DFT results

formula & space group & system & method & remark & result & measured \\
\hline
V3S3SeTe2 & Cm & on the lattice of Mo3S3SeTe2 & HSE06+D3(BJ) & - & computed band gap 0.49 eV & - \\
BaMgTe2 & Cmcm & - & DFT-PBEsol & without LO-TO splitting & highest Γ-point phonon frequency 283 1/cm & - \\
HfPt$_{2}$Se$_{5}$Te & Cm & - & DFT-HSE06 & - & computed minimum direct band gap 1.308 eV & - \\
WVSiN & Pmm2 & - & PET-MAD-S 1.6 (machine-learned potential) & without LO-TO splitting & highest Γ-point phonon frequency 623 1/cm & - \\
SrCaAg$_{2}$Ga$_{2}$ & P$\bar{3}$m1 & - & DFT-r2SCAN & - & volume per atom 23.9 Å³ per atom & - \\
In3GaP3As & Pm & at 4 GPa & DFT-HSE06 & - & a 5.755 Å; unit cell dimension b 4.048 Å; unit-cell parameter c 8.135 Å; mass per unit volume 5.100 g/cm^3; ⟨d$_{NN}$⟩ 2.437 Å; minimum first-shell coordination distance d$_{min}$ of As 2.422 Å & - \\
TiPtSi & F-43m & - & DFT-r2SCAN & - & Hill-averaged shear modulus G$_{H}$ 77.62 GPa; modulus of elasticity (Hill average) 203.6 GPa; C$_{11}$ 251.5 GPa; C$_{12}$ 144.8 GPa; C$_{44}$ 99.76 GPa; frequency of the highest optical mode at Γ in the computed cell 374.2 1/cm & - \\
Cd$_{2}$TaAlB$_{8}$ & P6/mmm & - & DFT-HSE06 & - & formation enthalpy 0.02 eV per atom & - \\
Ta$_{10}$CoRh & I4/mmm & - & PET-OMat-S (machine-learned potential) & - & volume per atom 17.3 Å³ per atom & - \\
RbRhTe$_{2}$ & R$\bar{3}$m & - & M06-HF & - & computed band gap 5.36 eV & - \\
MgO & P3m1 & - & DFT-PBEsol & - & frequency of the lowest Γ-point optical mode (negative values denote imaginary frequencies) 84.03 1/cm & - \\
HgCu$_{3}$S$_{3}$Te & R3m & - & DFT-r2SCAN & - & volume per atom 20.5 Å³ per atom & - \\
V$_{2}$MoO$_{8}$ & Cmm2 & -2% uniaxial strain along [001] & DFT-HSE06 & doubtful: it relaxed to a cell whose proportions differ from the given one's by over 8% & computed band gap 2.64 eV & - \\
MgBe$_{2}$P$_{2}$ & P$\bar{3}$m1 & - & DFT-HSE06 & - & computed band gap 1.28 eV & - \\
Pd5Cd & Cmmm & - & DFT-r2SCAN & - & formation enthalpy -0.21 eV per atom & - \\
Li$_{2}$AlF$_{5}$ & P4/mmm & - & DFT-HSE06 & - & formation enthalpy -3.14 eV per atom & - \\
Hg$_{4}$Br$_{3}$Cl$_{3}$I$_{2}$ & Fmm2 & - & DFT (LDA) & - & conduction-band effective mass 0.18 m₀ & - \\
Ta2O5 & C2/m & +2% biaxial strain in the (100) plane, other dimensions held & DFT-PBEsol & - & computed band gap 3.14 eV & unstrained Ta2O5 (phase not stated): band gap = 3.9 eV \\
LiFeBr$_{4}$ & I$\bar{4}$ & - & DFT-r2SCAN & - & frequency of the lowest Γ-point optical mode (negative values denote imaginary frequencies) 39.23 1/cm & - \\
ZrTiGe & I4/mmm & - & vdW-DF2 & - & computed band gap 0.00 eV & - \\
coesite (SiO$_{2}$) & C2/c & -1% biaxial strain in the (010) plane & DFT-r2SCAN & - & a 7.077 Å; unit cell dimension b 12.45 Å; unit-cell parameter c 7.063 Å; mass per unit volume 2.949 g/cm^3; ⟨d$_{NN}$⟩ 1.608 Å; minimum first-shell coordination distance d$_{min}$ of Si 1.597 Å & SiO2 (coesite (monoclinic), C2/c): a = 7.136, b = 12.369, c = 7.174 Å (single crystal, single-crystal X-ray diffraction, on the paper's own axes); unstrained SiO2 (α tridymite, C2/c): density = 2270 kg/m³ \\
K2Na2Cu4Te3Se & Cm & - & DFT-r2SCAN & - & orientationally averaged effective hole mass (harmonic average) 0.230 m₀; frequency of the highest optical mode at Γ in the computed cell 208.3 1/cm; alloy formation enthalpy from the P$\bar{3}$m1 parent compounds KNaCu$_{2}$Te$_{2}$ and KNaCu$_{2}$Se$_{2}$ 10.67 meV/atom & - \\
GaAl$_{4}$As$_{4}$Sb & Imm2 & - & DFT-HSE06 & - & computed band gap 1.76 eV & - \\
CsAcTe$_{2}$ & P6$_{3}$/mmc & - & PET-MAD-S 1.6 (machine-learned potential) & - & frequency of the lowest Γ-point optical mode (negative values denote imaginary frequencies) 23.79 1/cm & - \\
In$_{2}$GeI$_{4}$ & C2/m & on the lattice of In2SnI4 & DFT-HSE06 & - & computed minimum direct band gap 2.236 eV & - \\
Ga$_{4}$AlSb$_{4}$As & I$\bar{4}$m2 & - & MS0 & - & orientationally averaged effective hole mass (harmonic average) 0.082 m₀ & - \\
CsRbTeF6 & P3 & -0.5% biaxial strain in the (0001) plane & DFT-PBEsol & - & volume per atom 18.7 Å³ per atom & - \\
Si$_{4}$CGe$_{3}$ & Amm2 & - & GFN1-xTB (tight binding) & without LO-TO splitting & highest Γ-point phonon frequency 611 1/cm & - \\
Cs2PtF6 & Fm-3m & - & HSEsol & - & computed band gap 4.98 eV & - \\
ordered BaSe$_{0.25}$Te$_{0.75}$ & Pmmm & - & DFT (LDA) & - & volume per atom 39.1 Å³ per atom & - \\
BaMoF6 & R-3m & - & DFT-HSE06 & - & net magnetization 0.25 μ_B/atom & - \\
Pd$_{2}$Al & C2/m & - & r2SCAN+SOC & - & formation enthalpy -0.72 eV per atom & - \\